According to r2SCAN meta-GGA, rhombohedral ordered In0.2Al0.8Sb (#160) (P = 3 GPa) has a direction-averaged hole mass m_h (harmonic mean) of 0.220 mₑ.

At the GGA-PBE level, hexagonal magnesium chromium aluminum silicide (Mg3CrAl9Si5) (#189) shows a largest local magnetic moment (spin contribution) of 0.560 μB.

According to PBE+U, rhombohedral chromium oxide (Cr2O3) (#167) ((10-10) biaxial strain, ε = +2%) has a net magnetic moment μ of 0.0 Bohr magnetons per atom.

At the GGA-PBE level, Mn2CuAuIn8 (P422) (-1% uniaxial strain along [110]) shows a net magnetic moment μ of 0.0 Bohr magnetons per atom.

According to DFT-LDA, orthorhombic InB2Sb3 (#42) (remark: doubtful: it includes the strain energy of another functional's geometry) has an E_form of 0.8 eV per atom.

At the GGA-PBE level, hexagonal GeSb (#194) shows a ρ of 6.511 g/cm3, a mean distance to the closest neighbouring atom of 2.921 Å, an a-axis length of 4.006 Å, a unit-cell edge length c of 7.133 Å and a minimum distance from Ge to any other atom of 2.921 Å.

According to GGA-PBE, rhombohedral potassium bismuth oxide (KBiO2) (#166) (P = 10 GPa) has a relative volume change of -10.79 %.

According to MACE-MPA-0 (machine-learned potential), hexagonal hafnium tungsten silicide (Hf3W2Si3) (#193) (remark: without LO-TO splitting) has a highest optical phonon frequency at Γ of 344 cm-1.

At the r2SCAN meta-GGA level, tetragonal AgCu intermetallic (#123) (uniaxial strain ε = +3% along [001]) (remark: doubtful: the k-mesh, or the interpolation on it, may be too coarse) shows a ΔE vs. the undeformed cell of 2.750 meV per atom and a σ (uniaxial, tension positive) of 2.080 GPa.

At the r2SCAN meta-GGA level, orthorhombic sodium lithium nickel oxide (NaLiNi2O3) (#19) shows a calculated lowest unoccupied minus highest occupied band energy on the Brillouin-zone sampling grid (can exceed the band gap, 0 if smaller than 0.1 eV) of 1.25 eV.

According to MACE-MPA-0 (machine-learned potential), orthorhombic ordered Zr0.5Hf0.5TaN2 (#65) (P = 3 GPa) has a volume per atom of 11 Å^3/atom.

According to DFT-LDA, rhombohedral Zn3GeO4 (#160) has an E_form of -1.5 eV per atom.

At the SevenNet-0 (machine-learned potential) level, cubic zirconium tantalum chloride (ZrTaCl6) (#225) shows a lowest optical-branch frequency at the BZ center (negative for an imaginary mode) of -83.52 cm-1.

At the GGA-PBEsol level, orthorhombic NdOBr (#67) (remark: doubtful: the gap is so narrow that the bands may be inverted) shows a m_e* of 4.90 mₑ.

In experiments on Cd0.25Zn0.75O (alloy, P63mc), the band gap is 2.46 eV (film, near-band-edge luminescence). At the GGA-PBEsol level, monoclinic ordered Cd0.25Zn0.75O (#6) shows a calculated E_g of 0.2 eV.

At the DFT-LDA level, a nanosheet of copper iodide (CuI) shows an E_form of -0.3 eV per atom.

According to HSE03, hexagonal ordered In0.5Ga0.5Te (#187) has a calculated E_g of 0.6 eV.

At the GGA-PBEsol level, TiPtSi2 (Pmmm) shows a transverse sound velocity v_t of the polycrystalline aggregate of 2.204 km/s and an elastic Debye temperature θ_D of 308.1 K.

According to GGA-PBE, orthorhombic iron gallium oxide (Fe2GaO4) (#74) ((001) biaxial strain, ε = -2.4%) has a volume per atom of 10 Å^3/atom.

At the PBE+D3(BJ) level, HgO (P3221) (+1.5% biaxial strain in the (0001) plane) shows a lowest optical-branch frequency at the BZ center (negative for an imaginary mode) of 35.70 cm-1.

According to GGA-PBEsol, orthorhombic yttrium tantalum oxide (Y3TaO7) (#63) has an a-axis length of 7.358 Å, a b-axis length of 10.43 Å, a unit-cell edge length c of 7.437 Å, a ρ of 6.511 g/cm3, a mean distance to the closest neighbouring atom of 2.086 Å and a minimum first-shell coordination distance d_min of O of 1.973 Å.

At the GGA-PBE level, rhombohedral ordered Ge2.5Si0.5N4 (#166) ((0001) biaxial strain, ε = +3%) shows an out-of-plane strain ε_⊥ for the (0001) orientation of -0.724 %.

When SrFCl (P4/nmm) is measured, the volume is 19.74 Å³/atom (diffraction). At the SevenNet-l3i5 (machine-learned potential) level, hexagonal SrFCl (#194) shows a volume per atom of 22 Å^3/atom.

At the GFN1-xTB (tight binding) level, Ge2Si (P3m1) (-1% uniaxial strain along [11-20]) shows a volume per atom of 23 Å^3/atom.